LuInO3 (001) (Pnma, #62), 10.8 Å film by HSE06 -> calculated bandgap energy 3.12 eV
V9Mo2 (110) (C2/m, #12), 4.0 Å film by HISS -> calculated bandgap energy 0.00 eV
CaAg2TeSe4 (Imma) by r2SCAN+rVV10 -> calculated bandgap energy 0.00 eV
BaTl2S2 (R-3m) by LDA -> calculated bandgap energy 1.56 eV
tungstenite (WS2) (P6_3/mmc, #194), 2D sheet, 4 layers by HSE06@PBE -> calculated bandgap energy 1.65 eV; vs measured: WS2 (P63/mmc): band gap = 1.82 eV (film, 2 layers)
Cd2Hg2SSe3 (11-20) (P3m1, #156), 10.7 Å film by HSE06 -> calculated bandgap energy 1.74 eV
Cs2CuAuBr6 (I4/mmm, #139) by r2SCAN -> calculated bandgap energy 0.58 eV
CaSnSeO6 (P312, #149) by GW (G0W0 from HSE06) -> calculated bandgap energy 5.24 eV
Cu2SiSe3 (100) (Cmc2_1, #36), 17.2 Å film by PBEsol -> calculated bandgap energy 0.91 eV
ScPd6Sn2 (10-10) (P-62m, #189), 12.9 Å film by HSE06 -> calculated bandgap energy 0.00 eV
Ba2SrCl6 (100) (Immm, #71), 10.1 Å film by HSE06 -> calculated bandgap energy 5.94 eV
KAg2VO4 (100) (I-42m, #121), 14.5 Å film by mBEEF -> calculated bandgap energy 1.63 eV
Al5Si (P-62m, #189) by OFR2 -> calculated bandgap energy 0.00 eV
Fe3Co2Pt4Ni (Pmm2) by PBEsol -> calculated bandgap energy 0.00 eV
anti-B-sesquioxide-type Mg3N2 (C2/m, #12) by PBEsol -> calculated bandgap energy 1.49 eV; vs measured: Mg3N2 (anti-bixbyite, Ia-3): band gap = 2.8 eV
Hf7Zr3 (Immm, #71) by HSE06 -> calculated bandgap energy 0.00 eV